DFT results

Formula & Symmetry & System & Functional & Remark & Result & experimental value \\
\hline
TaNbCN & Imm2, No. 44 & - & r2SCAN+rVV10 & doubtful: it includes the strain energy of another functional's geometry & formation energy per atom -0.86 eV/atom & - \\
MgZn$_{2}$S$_{3}$ & P6$_{3}$mc, No. 186 & - & PET-OMat-S+D3(BJ) (machine-learned potential) & - & volume 20.4 Å³ per atom & - \\
Ba2IrZnO6 & Fm-3m, No. 225 & under biaxial strain of -2% in the (001) plane & PBEsol & not the ground state; without LO-TO splitting & top zone-centre optical mode 754 cm^-1 & - \\
CoAu$_{5}$ & Cmmm, No. 65 & - & EAM (force field) & not the ground state; doubtful: it relaxed to a cell whose proportions differ from the given one's by over 8% & Voigt–Reuss–Hill shear modulus 36.18 GPa; Young's modulus (Voigt–Reuss–Hill average) 101.6 GPa; ν$_{H}$ 0.404; isotropic aggregate V$_{P}$ 3.524 km s⁻¹; transverse sound velocity v$_{t}$ of the polycrystalline aggregate 1.415 km s⁻¹; elastic Debye temperature θ$_{D}$ 189.4 K & - \\
Cd$_{2}$HgZnSe$_{4}$ & I$\bar{4}$, No. 82 & - & r2SCAN & - & density 6.127 g cm⁻³; average nearest-neighbor distance 2.537 Å; length of lattice vector a 6.028 Å; unit-cell parameter c 12.03 Å; average distance from Hg to its 4 nearest neighbors 2.672 Å; average distance from Cd to its 4 nearest neighbors 2.655 Å & - \\
Cd$_{2}$GeS$_{4}$ & I$\bar{4}$2m, No. 121 & - & vdW-DF-cx & doubtful: it includes the strain energy of another functional's geometry & formation energy per atom -0.56 eV/atom & - \\
ZrNi$_{2}$P$_{2}$ & P$\bar{3}$m1, No. 164 & - & PBEsol & without LO-TO splitting & top zone-centre optical mode 384 cm^-1 & - \\
ordered Zr$_{0.5}$Ti$_{0.5}$Te$_{2}$ & C2/m, No. 12 & - & r2SCAN+D3(BJ) & - & length of lattice vector a 14.87 Å; b-axis length 3.879 Å; unit-cell parameter c 6.744 Å; density 6.205 g cm⁻³; average nearest-neighbor distance 2.807 Å; cell angle beta (conventional cell) 116.7 deg & - \\
1T-platinum disulphide & - & at 3 GPa & HSE06+D3(BJ) & - & volume 16.0 Å³ per atom & PtS2 (P-3m1) at ambient pressure: volume 18.26 Å³/atom (diffraction) \\
Ti$_{6}$Ga$_{2}$O & P$\bar{3}$m1, No. 164 & - & HSE06 & - & lowest optical-branch frequency at the BZ center (negative for an imaginary mode) 122.4 cm^-1 & - \\
Hf$_{3}$Se$_{3}$S$_{2}$Te & P1, No. 1 & - & LDA & - & calculated band gap 0.29 eV & - \\
PtCoO2 & R-3m & - & PBEsol & - & volume 10.1 Å³ per atom & - \\
PdGeS4 & P2/m & - & vdW-DF-C09 & - & lowest optical-branch frequency at the BZ center (negative for an imaginary mode) 118.4 cm^-1 & - \\
GaSbSe & Pm & - & r2SCAN+D3(BJ) & - & maximum zone-centre phonon frequency ω$_{max}$ of the modelled cell 268.2 cm^-1 & - \\
Zn$_{2}$HfTiO$_{6}$ & R3, No. 146 & - & PBEsol & - & elastic Debye temperature θ$_{D}$ 503.9 K & - \\
Zn$_{5}$Cu$_{4}$ & I4/mmm, No. 139 & at 16 GPa & r2SCAN & - & electronic DOS in a window of about ±0.2 eV centered on the Fermi energy 0.197 states/eV per atom & - \\
Mg6SO3Se2 & P1 & +2% biaxial strain in the (100) plane & HSE06 & - & calculated band gap 2.57 eV & - \\
YNiP$_{2}$ & I$\bar{4}$m2, No. 119 & - & HSE06 & - & volume 16.4 Å³ per atom & - \\
L12 TiPd$_{3}$ & - & -2% biaxial strain in the (001) plane & revTPSS & - & electronic DOS in a window of about ±0.2 eV centered on the Fermi energy 0.475 states/eV per atom; mean Fermi velocity ⟨v$_{F}$⟩ 2.294 10⁵ m/s; E$_{strain}$ 12.53 meV/atom; direction-averaged in-plane stress σ$_{ip}$ (positive for tension) -6.810 GPa & - \\
MgZn$_{4}$Se$_{3}$Te$_{2}$ & Cm, No. 8 & - & HSE06 & - & average distance from Se to its 4 nearest neighbors 2.514 Å & - \\
Pb$_{2}$MgSnSe$_{4}$ & P2/m, No. 10 & - & B1WC & doubtful: the k-points may have missed a band edge, or a crossing of bands & calculated band gap 0.47 eV & - \\
TiGeO4 & I-4m2 & - & PET-OMAD-S+D3(BJ) (machine-learned potential) & - & κ$_{l}$,avg (300 K) 18.62 W/(m K); in-plane (⊥ c) lattice thermal conductivity at room temperature 21.33 W/(m K); c-axis phonon thermal conductivity κ$_{ph}$ at room temperature 13.20 W/(m K); lattice thermal conductivity (κ$_{xx}$ + κ$_{yy}$ + κ$_{zz}$)/3 at room temperature with one isotope per element 18.91 W/(m K) & - \\
Ca$_{3}$S$_{2}$Te & P$\bar{3}$m1, No. 164 & - & WC & doubtful: it includes the strain energy of another functional's geometry & formation energy per atom -2.01 eV/atom & - \\
Mg$_{2}$Pb$_{3}$S$_{4}$Se & R3m, No. 160 & - & PET-OMAD-S (machine-learned potential) & - & volume 29.4 Å³ per atom & - \\